Crystal & Symmetry & Case & Functional & Remark & Result & lab value \\
\hline
orthorhombic Ag$_2$ZnGa & Cmmm, No. 65 & - & MACE-MPA-0 (machine-learned potential) & - & bulk modulus 67 GPa & - \\
orthorhombic TaWMo$_2$Si$_8$ & Pmmm, No. 47 & - & PET-OMat-S (machine-learned potential) & - & formation energy -0.43 eV/atom & - \\
monoclinic Ca$_2$MnN$_2$ & C2/m, No. 12 & - & AM05 & not the ground state & calculated band gap 0.00 eV & - \\
rhombohedral YCd$_2$PO$_6$ & R$\bar{3}$, No. 148 & - & DD-r²SCANH & - & calculated smallest direct gap 4.594 eV & - \\
rhombohedral Sc$_2$SbSe & R3m, No. 160 & - & DFT (r2SCAN) & - & resistivity at 300 K 78.3 μΩ cm & - \\
trigonal CsZnInCl$_6$ & P312, No. 149 & - & DFT (PBEsol) & - & bulk modulus 19 GPa & - \\
cubic ordered NiSn$_{1.25}$Ge$_{0.75}$ & P$\bar{4}$3m, No. 215 & +0.8% uniaxial strain along [001] & DFT (r2SCAN) & - & density 7.874 g/cm³; mean distance to the nearest neighbour 2.602 Å; shortest distance from Sn to its first shell of neighbours 2.571 Å; longest distance from Sn to its first shell of neighbours 2.662 Å; mean transverse strain -0.224 % & - \\
tetragonal Ti$_4$AuAg & P4/mmm, No. 123 & - & vdW-DF3-opt1 & - & volume 16.7 Å³/atom & - \\
cubic BaSi$_2$ & - & +0.5% uniaxial strain along [001] & hybrid DFT (HSE06) & - & calculated band gap 0.36 eV & unstrained BaSi2 (phase not stated): band gap 1.3 eV (indirect, approximate) \\
tetragonal Ga$_2$Al$_4$P$_3$As$_3$ & P$\bar{4}$m2, No. 115 & - & PET-MAD-S 1.6+D3(BJ) (machine-learned potential) & - & bulk modulus 74 GPa & - \\
Tl2H2I3Br & Fmm2 & +1% biaxial strain in the (001) plane & DFT (r2SCAN) & - & lowest optical phonon at the zone centre (negative if imaginary) 17.73 cm⁻¹ & - \\
chalcopyrite AgFeSe$_2$ & I$\bar{4}$2d, No. 122 & - & BEEF-vdW & - & magnetic moment 0.00 μB/atom & - \\
Ba2CaMgZn2Se6 & C2/m & - & DFT (r2SCAN) & - & lowest optical phonon at the zone centre (negative if imaginary) 48.03 cm⁻¹; mean electronic relative permittivity 5.529; long-wavelength refractive index (mean over directions) 2.352 & - \\
trigonal Hf$_2$TiSiC$_4$ & P3m1, No. 156 & - & DFT (LDA) & - & volume 13.4 Å³/atom & - \\
Ti4IrCu & P4/mmm & - & DFT (r2SCAN) & - & density of states within about 0.2 eV of the Fermi level 0.501 states/eV per atom & - \\
monoclinic CuAlSSe & Cc, No. 9 & - & rSCAN & - & hole mass (harmonic mean over directions) 0.595 m_e & - \\
orthorhombic HfSnO$_4$ & Cmmm, No. 65 & at 6 GPa & N12-SX & - & calculated smallest direct gap 4.594 eV & - \\
orthorhombic ordered Ga$_{0.75}$Al$_{0.25}$N & Amm2, No. 38 & +3% uniaxial strain along [001], other dimensions held & hybrid DFT (HSE06) & - & calculated smallest direct gap 3.237 eV & Ga0.75Al0.25N (alloy, P63mc): band gap 3.95 eV (film, 106 nm, 300 K, spectroscopic ellipsometry) \\
trigonal LaAl$_2$Si$_2$ & P$\bar{3}$m1, No. 164 & - & hybrid DFT (HSE06) & - & calculated band gap 0.00 eV & - \\
Sr2Al4Te5Se3 & P1 & - & hybrid DFT (HSE06) & - & calculated band gap 2.61 eV & - \\
orthorhombic FrCuS & Cmcm, No. 63 & - & PET-MAD-S 1.6+D3(BJ) (machine-learned potential) & - & formation energy -0.84 eV/atom & - \\
monoclinic CsRb$_5$Cl$_2$Br$_4$ & C2/m, No. 12 & - & hybrid DFT (HSE06) & - & formation energy -1.98 eV/atom & - \\
cubic Sr$_6$GeO$_8$ & Fm$\bar{3}$m, No. 225 & - & rigid-ion Morse (force field) & - & lowest optical phonon at the zone centre (negative if imaginary) 79.61 cm⁻¹ & - \\
NiO & Cmcm & - & SCAN+rVV10 & - & magnetic moment 0.00 μB/atom & - \\